- Mo1 Se2 Te2 W1 (#187): MACE-MPA-0+D3(BJ) (machine-learned potential) volume 22.3 Å³/atom
- Bi1 Mn1 S4 Sb1, nanosheet: PBE mean distance to the nearest neighbour 2.661 Å, height between the outermost atoms 9.531 Å, lattice constant a 3.900 Å, mean distance from the S site to its first shell of neighbours 2.714 Å
- Ba1 Cd4 Mg1 Sb4 (#10): PBE volume 30.4 Å³/atom
- Cl6 Rb2 Sb1 Tl1 (#225): PET-OMAD-S (machine-learned potential) formation energy -1.35 eV/atom
- As3 Cd4 Cs1 (#123): LDA lattice constant a 4.424 Å, lattice constant c 10.52 Å, density 6.515 g/cm³, mean distance to the nearest neighbour 2.824 Å; vs observed: a = 4.499, c = 10.787 Å (200 K, diffraction)
- In1 N4 Y3 (#166): SevenNet-0 (machine-learned potential) elastic constant C44 54.41 GPa
- elpasolite Cs2LiLaBr6: PBE volume 37.4 Å³/atom
- As2 Mn2 Sr1 (#164), spins antiparallel between neighbouring (11-20) planes: r2SCAN (remark: doubtful: it includes the strain energy of another functional's geometry) energy relative to the ferromagnetic start -718.9 meV per Mn atom
- soda niter (NaNO3): PBEsol lattice constant a 5.113 Å, lattice constant c 16.44 Å, density 2.275 g/cm³, mean distance to the nearest neighbour 1.488 Å; vs observed: a = 5.072, c = 16.834 Å (diffraction), density = 2.26 g/cm³ (293 to 298 K)
- TaNbAsP (Imm2), +0.5% biaxial strain in the (100) plane: PBE mean Fermi velocity 3.482 10⁵ m/s, energy relative to the unstrained cell 0.694 meV/atom, mean in-plane stress, positive in tension 1.476 GPa
- β-quartz SiO2: non-SCC DFTB (tight binding) energy relative to the Pccn structure -9.88 meV/atom
- N3 Ta1 W2 (#190): PBE volume 10.5 Å³/atom
- Ge1 O8 Si2 Ti1 (#2): PBEsol volume 8.9 Å³/atom
- romarchite (SnO), biaxial ε∥ = +1%, (001) plane: PBE+D3(BJ) energy relative to the unstrained cell 1.549 meV/atom, mean in-plane stress, positive in tension 1.594 GPa
- Mo2 S8 V1 W1 (#156), +3% uniaxial strain parallel to [11-20]: PBE+D3(BJ) net magnetic moment 0.07 μB/atom
- As1 Br1 V1, nanosheet, lattice fixed to that of TaAsBr: MS2 (remark: doubtful) work function 4.32 eV
- Co1 Ge1 Ni1 Si1 (#4), biaxial ε∥ = +1.5%, (010) plane: PBEsol density of states within about 0.2 eV of the Fermi level 0.456 states/eV per atom, energy relative to the unstrained cell 4.515 meV/atom, mean in-plane stress, positive in tension 4.174 GPa
- ordered Mg0.375Zn0.625O (#6), +2% uniaxial strain parallel to [001]: MACE-MPA-0 (machine-learned potential) volume 12.4 Å³/atom
- As2 Bi1 Cd3 N1 (#187): r2SCAN density of states within about 0.2 eV of the Fermi level 0.163 states/eV per atom
- ordered Cd0.5Hg0.5Te (#115): PET-MAD-S 1.6 (machine-learned potential) bulk modulus 38 GPa
- Ga3AlP3As (Cm), +3% uniaxial strain along [010]: HSE06@PBE computed smallest direct gap 2.062 eV
- HfNbO4 (P-4m2), +2% biaxial strain in the (001) plane, other dimensions held: PBE (remark: doubtful: the average over energy may be far from the value at the Fermi level itself, and can even change the other way) density of states within about 0.2 eV of the Fermi level 0.659 states/eV per atom
- elpasolite Rb2NaYF6: PBE Poisson's ratio (Hill average) 0.266, longitudinal speed of sound in a polycrystal 4.032 km/s, transverse speed of sound in a polycrystal 2.277 km/s, elastic Debye temperature 286.7 K
- Ga3AlP2As2 (Cm), -0.75% uniaxial strain along [001]: PBE volume 22.1 Å³/atom
- N2 O3 Ti3 (#36), biaxial ε∥ = +2.4%, (001) plane: AM05 hole mass (harmonic mean over directions) 1.445 m_e
- Mg1 O8 W2 Zn1 (#3), biaxial ε∥ = +1%, (001) plane: PBE0@PBE computed smallest direct gap 5.583 eV
- cubic CsGeBr3 (Pm-3m): r2SCAN melting point 558.8 K
- pyrite-type CdSe2, biaxial ε∥ = -1%, (001) plane: PBEsol volume 23.9 Å³/atom
- PdCo (C2/m): PBEsol net magnetic moment 1.11 μB/atom; vs observed: PdCo (alloy, Fm-3m): saturation moment per atom = 1.165 μB (magnetic induction)
- Al1 Cu1 (#129): WC volume 13.2 Å³/atom; vs observed: Al1 Cu1 (C2/m): volume = 14.03 Å³/atom (diffraction)
- Li2 Nb1 O6 Ta1 (#146), +3.6% [0001]/[1-100] shear strain: SevenNet-0 (machine-learned potential) energy relative to the unstrained cell 0.790 meV/atom, shear stress 0.586 GPa
- CdZnTe2 (R3m), -1.2% biaxial strain in the (0001) plane: HSE06@PBE computed smallest direct gap 1.345 eV